Simulation summary

hexagonal SrZn3Al2 (space group #191)
functional: r2SCAN
compression modulus: 62 GPa

tetragonal SrLaMn2Sn2 (space group #99)
functional: r2SCAN
heat of formation: -0.53 eV atom⁻¹

orthorhombic Ca3Cu2O5 (space group #71)
functional: r²SCAN+U
highest Γ-point phonon frequency without LO–TO splitting: 641 1/cm
IR intensity ratio I_max/ΣI: 22 %
IIR of the most intense line: 1351 km/mol per formula unit
total integrated infrared absorption intensity per unit volume: 51.25 km/mol per Å³

orthorhombic Sc5Pt2Au3PbSn2Bi2 (space group #44)
functional: HSE06
calculated direct gap Eg^dir: 0.55 eV
ρ: 10.07 g/cm^3
energy relative to the most stable decomposition products: -2 meV atom⁻¹

trigonal Y7Cu2P3S5 (space group #156)
functional: r2SCAN
compression modulus: 95 GPa

rhombohedral HfGeBr6 (space group #146)
functional: r2SCAN
volume: 33.1 A^3/atom

Ca2WO5 (space group P21), (21-1) surface
functional: r²SCAN+U
surface energy per unit area: 0.74 J/m^2

NiZnAl4 (space group P4/mcc), spin-orbit: if heavy
functional: r2SCAN
300 K resistivity of 8-nm-wide square nanowires from r2SCAN, corrected for spin-orbit interaction where applicable: 21.7 μΩ-cm

cubic Sc3MgN (space group #221)
functional: r2SCAN
ρ: 3.13 g/cm^3
energy relative to the most stable decomposition products: -4 meV atom⁻¹
cohesive energy: 4.61 eV atom⁻¹
density of states at the Fermi energy: 0.77 per eV per atom

MoO3 (space group I4/m), temperature: 300
functional: Boltzmann equation in the hybrid HSE06
orientationally averaged κph at T = 300 K from the BTE with HSE06 force constants: 3.55 W/m-K
lattice thermal conductivity along the least conductive direction at 300 K (BTE, HSE06): 1.92 W/m-K
HSE06 Boltzmann-transport lattice thermal conductivity anisotropy (highest/lowest direction) at 300 K: 3.55
mean ratio of phonon linewidth to phonon frequency at 300 K from the Boltzmann equation with HSE06 force constants: 2.50 %
off-diagonal share of the lattice thermal conductivity at 300 K in an HSE06 BTE calculation: 8.76 %

cubic Rb8HfS4 (space group #216)
functional: r²SCAN+rVV10
heat of formation: -0.97 eV atom⁻¹

alpha-ThSi2, (107) surface
functional: r2SCAN
surface energy per unit area: 0.94 J/m^2

tetragonal Ca2NiN2 (space group #139), double counting: following, bands: r2scan, kelvin: 600
functional: r²SCAN+DMFT at 600 K
relative change in ρ at one-tenth of the assumed scattering rate: 38 %
paramagnetic DMFT electronic thermal conductivity at 600 K: 4.6 W/m-K

rhombohedral CaGa2Ge2As2 (space group #166)
functional: r2SCAN
r2SCAN-calculated ε_inf: 13.34

SrGe5(P2Se6)3 (space group Pc)
functional: HSE06
calculated Eg^SOC: 2.03 eV

trigonal Be2(NH3)B2N2F4 (space group #143)
functional: HSE06 with spin-orbit coupling where it matters, averaged at 300 K, over all directions
average hole effective mass (HSE06): 1.02 m0

orthorhombic Ge13Se3 (space group #51), (001) surface
functional: r2SCAN
surface energy per unit area: 0.27 J/m^2

CrB-type ScSi (space group Cmcm), (101) surface
functional: r2SCAN
surface energy per unit area: 1.32 J/m^2

orthorhombic Cu2HgSiTe4 (space group #31)
functional: AMSET without the carriers' screening of phonons (r²SCAN's bands fitted to HSE06's, with spin-orbit coupling)
relative contribution of polar optical phonons to hole scattering in the pure crystal at 600 K: 94 %
AMSET p-type PF_best/PF_worst at 600 K and the optimal doping for the best axis: 1.1
doping-optimised p-type AMSET power factor along the most favourable axis at 600 K: 17.0 μW/(cm K²)
hole conductivity σp from AMSET (10¹⁹ holes/cm³, 600 K): 61 S/cm
hole drift mobility μ computed using AMSET at a carrier density of 10¹⁹ cm⁻³ and 600 K: 38 cm²/Vs

monoclinic Nd2CoGe2 (space group #12)
functional: r²SCAN, quasi-harmonic to first order
αV/3 at 300 K (r2SCAN): 10.7 ppm/°C
average linear thermal expansion coefficient from 300 to 1000 K calculated with r2SCAN: 10.8 ppm/°C
Grüneisen γ (300 K, r²SCAN): 1.18
(∂P/∂T)_V at 300 K (r2SCAN): 2.17 MPa/K

orthorhombic Ti2MoSi (space group #40)
functional: r2SCAN
remark: the magnetic order is undecided
maximum atomic magnetic moment μ_max: 0.17 μ_B
net magnetization: 0.00 T
magnitude of the spin polarisation P at the Fermi energy: 0.00 %
energetic preference for ferromagnetism over the lowest-lying alternative ordering: -1 meV per magnetic atom

rhombohedral Sc4MgB4ON2 (space group #166)
functional: r2SCAN
total magnetic moment per atom: 0.00 μB/atom

orthorhombic SnSe (space group #62), temperature: 600, bands: hse06, carriers: electrons, doping: 19
functional: AMSET without the carriers' screening of phonons (r²SCAN's bands fitted to HSE06's, with spin-orbit coupling)
μn at 600 K from AMSET: 191 cm²/Vs
AMSET-calculated n-type mobility at 600 K along the axis with the second-highest mobility: 187 cm²/Vs
POP share of the total electron scattering rate at 600 K (pure crystal): 98 %
electron POP scattering rate at 600 K (undoped crystal): 54.0 per ps
AMSET-calculated mobility at 600 K for an electron concentration of 10¹⁹ cm⁻³: 167 cm²/Vs
n-type electrical conductivity from AMSET at a carrier density of 10¹⁹ cm⁻³ and T = 600 K: 267 S/cm

trigonal Nb6V3O11 (space group #164)
functional: r2SCAN
compression modulus: 217 GPa

orthorhombic Fe6GeTe4Se4 (space group #21)
functional: r2SCAN
heat of formation: -0.25 eV atom⁻¹

hexagonal Cs5As6F (space group #187)
functional: r²SCAN+rVV10
heat of formation: -0.93 eV atom⁻¹

tetragonal Mg2Pb (space group #136)
functional: HSE06
volume: 31.0 A^3/atom
experiment: Mg2Pb (Fm-3m): volume 26.38 Å³/atom (293 K, diffraction)

α-Fe2O3 (space group #167), double counting: following, bands: pbesol, kelvin: 600, wavelength: 633
functional: PBEsol+DMFT at 600 K with no U on the anions
Eg (paramagnetic, DMFT optics): 2.7 eV
R(633 nm) from DMFT: 11 %
absorption coefficient at a wavelength of 633 nm from dynamical mean-field theory: 0.0 per μm
E(α = 5 μm⁻¹) in DMFT (insulator): 3.2 eV
α_sol (200 nm insulator film, DMFT): 7 %
experiment: Fe2O3 (hematite, R-3c): band gap 2.2 eV

monoclinic BaW6Br3Cl11 (space group #4), (111) surface
functional: r2SCAN
surface energy per unit area: 0.16 J/m^2

rhombohedral MgHgS2 (space group #166)
functional: HSEsol
remark: without LO-TO splitting
top zone-centre optical mode: 403 1/cm

NaTaWO6 (space group P3)
functional: r²SCANh
volume: 13.2 A^3/atom

orthorhombic TlCuThTe3 (space group #63)
functional: r²SCAN+rVV10
heat of formation: -0.86 eV atom⁻¹